1. Mg6RhPt5 in Cmmm: PET-MAD-S 1.6 (machine-learned potential) lowest optical phonon at the zone centre (negative if imaginary) 71.23 cm⁻¹
2. MgZn$_{5}$Se$_{6}$ in P-62m: SG4 volume 22 Å³/atom
3. Sn$_{2}$Pb$_{2}$SSe$_{3}$ in P3m1, at 3 GPa: PET-OMAD-S (machine-learned potential) volume 31 Å³/atom
4. ZrSnPt2S8 in C2/m: PBEsol formation energy -0.7 eV/atom
5. Ir$_{3}$PtAg in R3m, at 2.5 GPa: PBEsol lattice constant a 2.732 Å, lattice constant c 33.80 Å, density 20.06 g/cm³, mean distance to the nearest neighbour 2.692 Å, mean distance from the Ag site to its 12 nearest neighbours 2.778 Å
6. Ti$_{5}$Al$_{2}$C$_{3}$ in R-3m, (11-20) in-plane biaxial strain of -2%: r2SCAN density of states within about 0.2 eV of the Fermi level 0.307 states/eV per atom, energy relative to the unstrained cell 12.46 meV/atom, mean in-plane stress, positive in tension -7.855 GPa
7. Ba2CuSi2O7 in P-421m, at 4 GPa: r2SCAN net magnetic moment 0.1 μB/atom
8. In$_{4}$Al$_{2}$P$_{3}$Sb$_{2}$As in R3, (10-10) in-plane biaxial strain of -1.5%: PET-OMat-S+D3(BJ) (machine-learned potential) volume 26 Å³/atom
9. ordered Hf$_{0.5}$Ti$_{0.5}$Ag$_{5}$ in I4/mmm: r2SCAN density of states within about 0.4 eV of the Fermi level 0.550 states/eV per atom
10. In$_{3}$N$_{2}$As in I4/mmm: MN15-L density of states within about 0.2 eV of the Fermi level 0.220 states/eV per atom
11. HfTa2CrC4 in C2/m: WC net magnetic moment 0.3 μB/atom
12. Pt$_{2}$NiPdGe$_{2}$ in P-4m2: vdW-DF-C09 density of states within about 0.2 eV of the Fermi level 0.184 states/eV per atom
13. CaPt$_{2}$ZnSi in P4/nmm: PBEsol volume 18 Å³/atom
14. LaLu$_{2}$TaO$_{7}$ in Cmcm, (001) in-plane biaxial strain of -0.75%: r2SCAN lattice constant a 7.425 Å, lattice constant b 10.39 Å, lattice constant c 7.572 Å, density 8.889 g/cm³, mean distance to the nearest neighbour 2.080 Å, shortest distance from Ta to its first shell of neighbours 1.975 Å
15. Co8InGaAl6 in Fmmm: PBEsol lattice constant a 5.729 Å, lattice constant b 8.105 Å, lattice constant c 16.16 Å, density 7.238 g/cm³, mean distance to the nearest neighbour 2.446 Å
16. C$_{12}$H$_{36}$Br$_{2}$P$_{4}$Tc in I-42m, at 3 GPa: PBEsol+DMFT largest lasting moment of a d shell in the paramagnet 0.913 μB, largest instantaneous moment of a d shell 1.590 μB
17. MgHgSeTe in Pmm2, constrained to the CdHgSeTe lattice: HSEsol calculated smallest direct gap 1.055 eV
18. Cu$_{5}$Au$_{5}$Sn$_{2}$ in P2: r2SCAN shortest distance from Sn to its first shell of neighbours 2.711 Å, longest distance from Sn to its first shell of neighbours 2.969 Å
19. Pd4AuCuSn2 in Pmmm, -1.5% biaxial strain in the (001) plane: LDA volume 15 Å³/atom
20. C$_{3}$H$_{6}$N$_{10}$O$_{3}$ in P1, at 2 GPa: r2SCAN+D3(BJ) (remark: doubtful) lattice constant a 3.867 Å, longest distance from O to its first shell of neighbours 1.267 Å; vs measured: C3H6N10O3 (P1): a = 3.994, b = 6.999, c = 7.979 Å (single crystal, 296 K, single-crystal XRD, on the paper's own axes)
21. Fe2Pd3Ni3 in Pmmm, -3% biaxial strain in the (001) plane: MACE-MPA-0 (machine-learned potential) volume 13 Å³/atom
22. PtCo$_{2}$NiGe$_{4}$ in Pm: MACE-MPA-0 (machine-learned potential) formation energy -0.3 eV/atom
23. Ti2W5 in C2/m, +1.6% uniaxial strain along [010]: r2SCAN calculated band gap 0.0 eV
24. MnRhNiAl in Pmmm: PBEsol (remark: without LO-TO splitting) highest zone-center phonon frequency 356 cm-1
25. TaIr$_{7}$ in Fm-3m: MS-B86bl volume 14 Å³/atom
26. Zr$_{4}$AsSe$_{5}$ in C2/m, (001) in-plane biaxial strain of +2.4%: HSE12 density of states within about 0.2 eV of the Fermi level 0.292 states/eV per atom, energy relative to the unstrained cell 13.09 meV/atom, mean in-plane stress, positive in tension 3.567 GPa
27. Zr$_{3}$NbMg$_{2}$C$_{2}$ in P-6m2: PBEsol+DMFT largest lasting moment of a d shell in the paramagnet 0.091 μB, largest instantaneous moment of a d shell 1.727 μB, mass enhancement of the quasiparticles 1.016
28. willemite-type Zn$_{2}$GeO$_{4}$, -3% [0001] uniaxial strain: HSE06 calculated smallest direct gap 4.048 eV, energy relative to the unstrained cell 6.852 meV/atom, uniaxial stress, positive in tension -5.447 GPa; vs measured: unstrained Zn2GeO4 (R-3): band gap = 4.68 eV
29. Y$_{2}$AuMg in Fm-3m, (111) in-plane biaxial strain of -1%: SCAN density of states within about 0.2 eV of the Fermi level 0.679 states/eV per atom, mean Fermi velocity 4.158 10⁵ m/s
30. C14H4Se12 in P21: r2SCAN+D3(BJ) hole mass (harmonic mean over directions) 0.989 m_e
31. PbZrO3 in Amm2, +1.5% shear strain between [100] and [010]: HSE06 mean electron effective mass 0.35 m_e
32. PdAlCl$_{6}$ in P-1, constrained to the PdGaCl$_{6}$ lattice: PBEsol+DMFT largest lasting moment of a d shell in the paramagnet 0.671 μB, largest instantaneous moment of a d shell 1.146 μB